{"formula": "low-temperature 4H-SrMnO3", "expt.": "SrMnO3 (P63/mmc): volume 11.64 Å³/atom (diffraction)", "xc": "r2SCAN+U", "mean atomic volume [Å³ per atom]": 11.7}
{"formula": "GeCl2", "sg": "P62, #171", "xc": "rev-vdW-DF2", "mean atomic volume [Å³ per atom]": 30.1}
{"formula": "CoCl2", "sg": "P-3m1, #164", "expt.": "CoCl2 (R-3m): volume 21.09 Å³/atom (diffraction)", "xc": "r2SCAN+rVV10", "mean atomic volume [Å³ per atom]": 19.3}
{"formula": "Rh2MnPb", "sg": "Fm-3m, #225", "expt.": "volume 15.41 Å³/atom (diffraction)", "xc": "r2SCAN", "mean atomic volume [Å³ per atom]": 16.1}
{"formula": "Al2CrSe4", "sg": "P42/mnm, #136", "xc": "r2SCAN", "mean atomic volume [Å³ per atom]": 26.1}
{"formula": "CsLi2TaS4", "sg": "I-42m", "xc": "r2SCAN+rVV10", "mean atomic volume [Å³ per atom]": 25.8}
{"formula": "Ba2NCl", "sg": "R-3m, #166", "xc": "r2SCAN", "mean atomic volume [Å³ per atom]": 27.8}
{"formula": "Ca2TeSe", "sg": "R-3m", "xc": "r2SCAN", "mean atomic volume [Å³ per atom]": 29.2}